Computed values

## Dy₂Ge₆Se₉ (R-3m, #166)
r2SCAN+rVV10 results
remark: 4f moments left out
magnetization M: 0.00 μB per atom

## VLaO₂F (Pnma, #62)
r2SCAN+U results
average volume per atom: 13.3 Å³ per atom

## ordered CaSn₀.₅Ge₀.₅Te₂ (Cm, #8)
r2SCAN results
computed energy gap: 0.75 eV

## luzonite-type In₀.₇₅Ga₀.₂₅As (P-43m, #215)
HSE06 results
computed smallest valence-to-conduction band separation at the same k-point: 0.58 eV
measured: In0.75Ga0.25As (alloy, F-43m): band gap 0.57 eV (12 K, band-to-band photoluminescence peak)

## CaGe₂As₂ (R-3m, #166)
r2SCAN results
density: 4.94 g cm⁻³
atomisation energy per atom: 3.59 eV atom⁻¹
Fermi-level density of states: 0.034 per eV per atom

## BeSeO₄ (I-4, #82), temperature: 300
Boltzmann equation in the hybrid HSE06 results
mean phonon thermal conductivity at 300 K from Boltzmann transport with the HSE06 hybrid functional: 15.22 W/m-K
phonon thermal conductivity κph in the direction where it is lowest, from the Boltzmann equation with HSE06 at 300 K: 11.93 W/m-K
κL anisotropy (max/min) at 300 K from the HSE06 phonon BTE: 1.41
average phonon linewidth-to-frequency ratio at 300 K from the Boltzmann transport equation with HSE06: 1.29 %
coherence fraction κC/κL at 300 K (HSE06, BTE): 0.92 %

## MnHf (Pm-3m, #221)
r2SCAN results
shear modulus of elasticity: 18 GPa
E-modulus: 50 GPa

## Ag₂SiP₂ (I-42d, #122)
r2SCAN results
density: 5.53 g cm⁻³
energy relative to competing phases: -15 meV atom⁻¹
atomisation energy per atom: 3.55 eV atom⁻¹

## CaNiGa2 (Cmcm)
r2SCAN+rVV10 results
shear modulus of elasticity: 41 GPa
E-modulus: 103 GPa

## BaBiFeTiO6 (Pmc21)
r2SCAN+U results
density: 6.96 g cm⁻³
energy relative to competing phases: 21 meV atom⁻¹

## NbMoGa8 (Pm-3m)
r2SCAN results
magnetization M: 0.07 μB per atom

## Ga₁₀ON₈ (P3m1, #156)
r2SCAN results
Ep,mid/Ep,max of the three principal plasma energies: 1
flat-surface solar absorptance: 75 %
visible light transmittance of a film 200 nm thick: 2 %
plasmonic quality factor −ε1/ε2 at 555 nm: 0.00
reflectivity R(λ = 555 nm): 23 %
555 nm reflectivity contrast between light polarizations: 12 points

## In₄LiSe₅ (R-3m, #166)
r2SCAN results
average volume per atom: 24.6 Å³ per atom

## GaAuO₂ (R-3m, #166)
r2SCAN results
magnetization M: 0.00 μB per atom

## MoNaO₂ (P-1, #2)
HSE06 results
average volume per atom: 10.5 Å³ per atom

## NdTiTaO6 (Pc)
r2SCANh results
ε∞: 4.47
wavenumber of the lowest optical phonon at the Γ point: 101 cm⁻¹
highest phonon frequency at Γ with the non-analytical term correction: 875 cm⁻¹